DFT results

Formula; Symmetry; System; Functional; Remark; Result; observed
cubic perovskite SrFeO3; -; +3% strain applied along the [001] axis; MACE-MPA-0 (machine-learned potential); without LO-TO splitting; top zone-centre optical mode 429 cm^-1; unstrained SrFeO3 (cubic perovskite, Pm-3m): highest zone-centre phonon 559 cm⁻¹ (300 K, far-infrared ellipsometry)
trigonal In2BSb3; P3m1; -; PET-MAD-S 1.6+D3(BJ) (machine-learned potential); -; "c44 21.29 GPa; Poisson's ratio (Voigt–Reuss–Hill average) 0.302; Vickers hardness (empirical model) 3.502 GPa; longitudinal acoustic velocity (polycrystalline average) 3.729 km s⁻¹; speed of sound (shear waves, polycrystal) 1.987 km s⁻¹; Debye characteristic temperature from elastic data 216.3 K"; -
trigonal Ga2Al2N3As; P3m1; under 10 GPa pressure; WC; -; calculated band gap 0.00 eV; -
triclinic ZnScGaSe3Te; P1; -; r2SCAN meta-GGA; -; electron band mass 0.73 m_0; -
trigonal PdAuIn2; P-3m1; -; TPSS; doubtful: it includes the strain energy of another functional's geometry; heat of formation -0.29 eV atom⁻¹; -
tetragonal Ti3Cu; P4/mmm; -; HSE06 hybrid DFT; -; heat of formation -0.03 eV atom⁻¹; -
Zn2STe; P3m1; -1.2% biaxial strain in the (11-20) plane; PET-OMat-S (machine-learned potential); -; frequency of the lowest Γ-point optical mode (negative values denote imaginary frequencies) 27.52 cm^-1; -
tetragonal CuGa4AlTe8; P-42m; -; DFT-LDA; -; K_0 40 GPa; -
Ti2TaVC4; P2/m; -; N12-SX; -; density of states N(E) averaged over approximately E_F ± 0.2 eV 0.251 states/eV per atom; -
cubic Na3Sb; -; biaxially strained by +1.5% in the (001) plane; DFT-LDA; -; calculated band gap 0.59 eV; unstrained Na3Sb (α, P63/mmc): band gap 1.1 eV
Ca2PtO4; Cmmm; -; HSE06 hybrid DFT; -; calculated lowest direct bandgap 3.427 eV; -
SrRhSi; P4/nmm; on the lattice of SrCoSi; GGA-PBEsol; -; density of states N(E) averaged over approximately E_F ± 0.2 eV 0.463 states/eV per atom; -
tetragonal Sc2GeSi2; P4/mbm; -; r2SCAN meta-GGA; doubtful; density of states N(E) averaged over approximately E_F ± 0.2 eV 0.392 states/eV per atom; -
tetragonal Ba2InO3Br; P4/nmm; -; r2SCAN+D3(BJ); -; heat of formation -2.58 eV atom⁻¹; -
Si3GeC6; Cm; -; GGA-PBEsol; -; K_0 205 GPa; -
tetragonal CaPt3Si; I4mm; -; PET-OMat-S (machine-learned potential); -; "c44 48.77 GPa; Poisson's ratio (Voigt–Reuss–Hill average) 0.331; longitudinal acoustic velocity (polycrystalline average) 4.131 km s⁻¹; speed of sound (shear waves, polycrystal) 2.078 km s⁻¹; Debye characteristic temperature from elastic data 264.1 K"; -
orthorhombic LaGeNO2; Imma; -; mBJ; doubtful; directionally averaged hole effective mass (harmonic mean) 1.345 m_0; -
Cu2CdTiS4; I-42m; -; AM05; -; K_0 78 GPa; -
orthorhombic La3Y3Zn3AlTl2; Imm2; -; GGA-PBEsol; -; heat of formation -0.36 eV atom⁻¹; -
orthorhombic La2In2O2Se3S; Pmc21; -; HISS; -; calculated band gap 2.38 eV; -
orthorhombic Al3As2N; Cmc21; -; r2SCAN+rVV10; -; mixing enthalpy with respect to P63mc AlN and P63mc AlAs 146.8 meV/atom; -
Ti3Zn2Al; Cmmm; -; MACE-MPA-0 (machine-learned potential); -; heat of formation -0.27 eV atom⁻¹; -
orthorhombic Zr2NiSb; Amm2; -; OFR2; -; heat of formation -0.58 eV atom⁻¹; -
3R-MoS2; R3m; +1.2% shear strain between [1-100] and [0001]; HSE06+D3; -; calculated band gap 1.58 eV; -